Crystal & Space group & Case & Theory & Remark & Computed E$_{gap}$ [eV] & experiment \\
\hline
PdIrLaSb$_{2}$ & P4/nmm & - & PBEsol & - & 0.00 & - \\
AgKO$_{2}$ & Cmcm & - & GW (G₀W₀@HSE06) & - & 3.73 & - \\
Ta$_{2}$NaKO$_{6}$ & Amm2 & - & HSE06@PBE & - & 4.02 & - \\
CuNa$_{5}$N$_{2}$ & I4/mmm & at 6 GPa & vdW-DF-C09 & - & 0.00 & - \\
Cu$_{3}$FrS$_{2}$ & P$\bar{3}$m1 & - & HSE06 & - & 2.93 & - \\
Sc2CS & P-4m2 & - & HISS & doubtful & 0.45 & - \\
TaTiNbMo5 & I4mm & - & r2SCAN+SOC & - & 0.00 & - \\
RhBiSe & P213 & +1% biaxial strain in the (111) plane & sX-LDA & - & 0.40 & - \\
IrCr$_{5}$ & P4/mmm & -1% biaxial strain in the (100) plane & PBEsol & - & 0.00 & - \\
CuPt$_{8}$ & I4/mmm & - & SOGGA & - & 0.00 & - \\
tetragonal URuGa$_5$ & P4/mmm & - & r²SCAN & - & 0.00 & - \\
Au$_{2}$KPO$_{4}$ & I$\bar{4}$2m & - & HSE06 & doubtful & 0.64 & - \\
FeSc$_{3}$Se$_{6}$ & R$\bar{3}$ & - & HSE03 & doubtful: the run may have ended in a false, metastable or unconverged electronic or spin state & 0.00 & - \\
FeLa$_{2}$Te & R$\bar{3}$m & on the lattice of La2GaTe & LDA & - & 0.00 & - \\
Cr$_{7}$V & I4/mmm & - & MN15-L & - & 0.00 & - \\
Al$_{3}$Ag$_{5}$ & C2/m & - & PBEsol & - & 0.00 & - \\
Ti2Cu3Ga & Cmmm & - & HSE06 & - & 0.00 & - \\
bismuthinite (Bi$_{2}$S$_{3}$) & - & - & OFR2 & - & 1.43 & band gap = 1.25 eV (orthorhombic) \\
SnSi$_{4}$C & P3m1 & - & HSE06 & - & 0.00 & - \\
Ge2SSe & Pmc21 & - & HSE06@PBE & - & 1.49 & Ge2SSe (alloy, Pnma): band gap = 1.28 eV (optical absorption) \\
Hg$_{2}$Sn$_{2}$SeTe$_{3}$ & R$\bar{3}$m & on the lattice of Pb2Hg2SeTe3 & BEEF-vdW & - & 0.00 & - \\
La2Pd3Au4 & Fmmm & -2% biaxial strain in the (100) plane & SOGGA & - & 0.00 & - \\
orthorhombic inverse perovskite Ca$_{3}$SiO & Pnma & -1.5% uniaxial strain along [100] & HSE06 & - & 0.61 & unstrained Ca3SiO (Pnma): band gap = 0.87 eV (powder, diffuse reflectance) \\
Ni$_{3}$Fe$_{8}$Mn & Pmmm & on the lattice of MnFe8Pd3 & HSE06 & - & 0.00 & - \\